Cs2SeS2 in Cmc2_1, #36 was studied in HSE06 hybrid DFT, where its a equals 7.886 Å, its cell length b equals 11.17 Å and its lattice constant c equals 8.337 Å.
Within N12, LiGaMn2O6 in R3, #146 is found to have a highest spin moment of any atom of 2.655 μB.
The (010) surface of Ra2PdO3 in Immm, #71 (t_film = 8.2 Å) was studied in DFT (PBEsol), where its ionization potential (IP) equals 2.8 eV.
A Lu-for-La substitution (LuLa) in SrLaAuIn in F-43m, #216 (site fraction 1/8) was studied in r2SCAN meta-GGA, where its a equals 7.762 Å, its avg. dopant–NN distance (8 neighbors) equals 3.120 Å and its atomic volume change ΔΩ/Ω_0 equals -1.186 %.
Sc6Cd5Si in Cmmm, #65 was studied in r2SCAN meta-GGA, where its computed E_gap equals 0.0 eV.
The neutral La vacancy (VLa) (next to 6 Te) in La4PoTe3 in Pm-3m, #221 (32-atom simulation cell, with respect to the elemental phases) was studied in DFT-LDA (remark: doubtful), where its energy of formation equals 1.9 eV.
The (11-20) surface of SrAuAs in P63/mmc (4.5 Å film) was studied in DFT-LDA, where its EA equals 2.9 eV.
Within r2SCAN meta-GGA, LuRhSn in P31m, #157 is found to have an a of 7.540 Å and a lattice constant c of 3.659 Å.
Within r2SCAN+SOC, a Pt-for-Au substitution (PtAu) (site 1 of 2) in Pd12Au3Sb in P4/mmm, #123 (site fraction 1/6) is found to have an average DOS within approximately ±0.4 eV of the Fermi level of 1.069 states/eV per atom.
A neutral O interstitial in NbWIrO9 in P3 (36-atom cell, from the pure elements) was studied in DFT (PBEsol), where its energy of formation equals 1.1 eV.
Within HSE06+D3(BJ), Sb substituting for Se (site 1 of 4) in TaW3S4Se4 in Cm (25% Sb) is found to have an average DOS within approximately ±0.4 eV of the Fermi level of 0.144 states/eV per atom.
Within HSE06 hybrid DFT, a neutral Al-on-Co antisite in CoNi2AgAl4 in P4/mmm (32-atom cell, from the pure elements) (remark: doubtful: it includes the strain energy of another functional's geometry) is found to have an energy of formation of 2.8 eV.
Within r2SCAN meta-GGA, Ta5Sb4 in I4/m, #87 is found to have an atomic volume of 21 A^3/atom. Measurements on it find a volume of 20.62 Å³/atom (293 K, diffraction).
Au substituting for Zn (next to 2 Ag, 2 Ti and 8 Zn) in TiAgZn6 in P4/mmm (1 in 24) was studied in HSE06 hybrid DFT, where its substitutional energy equals -0.5 eV.
Within rVV10, a two-dimensional (2D) nanosheet of yttrium(III) bromide in R-3, #148 (3 monolayers) is found to have a cleaving energy of 0.2 J/m2.
A two-dimensional (2D) nanosheet of ZrSn2Se6 in P-31m, #162 (2 monolayers) was studied in SOGGA, where its EA equals 5.7 eV.